Computed values

B$_5$N$_3$Sb$_2$ [#44] was studied in mBEEF, where its DOS within ~0.2 eV of E$_F$ equals 0.136 states/eV per atom.
orthorhombic perovskite GaLaO$_3$ (+1.2% shear strain between [100] and [010]) was studied in r²SCAN, where its static dielectric constant κ equals 27.1. When GaLaO3 (Pnma) is measured, the static permittivity is 27 (by microwave measurement, on a polycrystal).